GGA-PBE gives the (001) C$_{3}$Hf$_{2}$Zr surface (No. 71) (film 19.8 angstroms in thickness) a computed band-gap energy of 0.00 eV. vdW-DF-cx predicts that the (001) surface of hexagonal La2O3 (P-3m1) (6.0 Å film) has a computed band-gap energy of 4.08 eV. In experiments on bulk La2O3 (P-3m1), the band gap is 6.0 eV (indirect, approximate). HSE predicts that an atomically thin sheet of tin monoxide (No. 62) (3-layer) has a computed band-gap energy of 2.65 eV. In the lab, SnO (P4/nmm) shows an optical gap of 4.2 eV (nanostructure, 1 layer, electron energy-loss onset). WC gives HP3-silicon disulfide a computed band-gap energy of 2.87 eV. PBEsol0 predicts that GaAl4PAs4 (R3m) has a computed band-gap energy of 2.54 eV. HSE06@PBE gives a sheet of WMoS2Te2 a computed band-gap energy of 1.60 eV. LDA predicts that the (11$\bar{2}$0) AsGaPTl surface (No. 156) (film 4.1 angstroms in thickness) has a computed band-gap energy of 1.61 eV. HSE06@PBE gives the (11$\bar{2}$0) ordered AlAs$_{0.5}$P$_{0.5}$ surface (No. 156) (film 7.9 angstroms in thickness) a computed band-gap energy of 2.52 eV. PBEsol+D3(BJ) gives the (010) Ge$_{2}$Na$_{6}$Zn surface (No. 12) (film 10.4 angstroms in thickness) a computed band-gap energy of 0.00 eV. GGA-PBEsol gives Al$_{6}$As$_{3}$PSb$_{2}$ (No. 8) a computed band-gap energy of 1.01 eV. GGA-PBE predicts that the (100) surface of HgGeSe2 (Pmn21) (5.9 Å film) (remark: doubtful) has a computed band-gap energy of 0.00 eV. GGA-PBE predicts that ordered K$_{0.5}$Rb$_{0.5}$CuCl$_{1.5}$Br$_{1.5}$ (No. 8) has a computed band-gap energy of 0.00 eV. LDA predicts that In3NP2 (Pm) has a computed band-gap energy of 0.00 eV. HSE06@PBE gives a (100) slab of argutite (germanium dioxide) (film 6.7 angstroms in thickness) a computed band-gap energy of 3.81 eV. In experiments on bulk GeO2 (rutile, P42/mnm), the band gap is 4.68 eV (10 K, optical absorption). B3LYP predicts that Zr2GeSiO8 (I-4) has a computed band-gap energy of 6.21 eV. GGA-PBE gives the (001) BiO$_{2}$Rb surface (No. 15) (film 5.0 angstroms in thickness) a computed band-gap energy of 2.39 eV. HSE predicts that cadmium chloride (No. 166) has a computed band-gap energy of 4.62 eV. When it is measured, the band gap is 6.4 eV (single crystal, near-normal-incidence reflectance). HSEsol gives ordered PbTe$_{0.5}$S$_{0.5}$ (No. 123) a computed band-gap energy of 0.42 eV. HSE06@PBE gives an atomically thin sheet of orthorhombic germanium selenide (layer count 1) a computed band-gap energy of 1.50 eV. Experimentally, GeSe (Pnma) has a band gap of 1.26 eV (nanostructure, 4 layers, diffuse reflectance). HSE06@PBE predicts that a sheet of Ga2TeSe (P3m1) (1 layer) has a computed band-gap energy of 1.93 eV. Measurements on GaTe0.5Se0.5 (alloy, monoclinic, C2/m) find a band gap of 1.8 eV (nanostructure, photoluminescence). GLLB-SC gives the (110) surface of SnSiGe2 (I-42d) (8.2 Å film, hydrogen-capped) a computed band-gap energy of 1.78 eV. PBE+rVV10L gives the (001) surface of Tc (Fm-3m) (15.5 Å film) a computed band-gap energy of 0.00 eV. As measured, bulk Tc (phase not stated) has a band gap of 0 eV (metallic, no gap). LDA predicts that an atomically thin sheet of Ga$_{3}$SSe$_{2}$ has a computed band-gap energy of 2.20 eV. HSEsol gives ordered Al$_{0.5}$In$_{0.5}$P$_{0.25}$As$_{0.75}$ (No. 6) a computed band-gap energy of 1.73 eV. HSE06@PBE predicts that HgSe$_{3}$Zn$_{2}$ (No. 44) has a computed band-gap energy of 1.30 eV. r2SCAN+SOC predicts that the (11-20) surface of ThPd2H2 (P6/mmm) (9.2 Å film) has a computed band-gap energy of 0.00 eV. HSE predicts that the (100) alpha-cristobalite silica surface (No. 92) (film 7.6 angstroms in thickness) has a computed band-gap energy of 7.44 eV. Experimentally, bulk SiO2 (quartz, P3121) has a band gap of 9.0 eV (approximate). AM05 predicts that GeN$_{2}$OTi (No. 9) has a computed band-gap energy of 2.53 eV. PBE+D3 predicts that CuAu-ordered Al$_{0.5}$Ga$_{0.5}$N (No. 115) has a computed band-gap energy of 2.87 eV. HSE03 predicts that Ge$_{2}$O$_{6}$Zr (No. 21) has a computed band-gap energy of 5.64 eV. r²SCAN predicts that the (100) Cu$_{6}$Pt surface (No. 12) (film 8.6 angstroms in thickness) has a computed band-gap energy of 0.00 eV. LDA gives an atomically thin sheet of SeTeV (No. 156) (3-layer) a computed band-gap energy of 0.00 eV.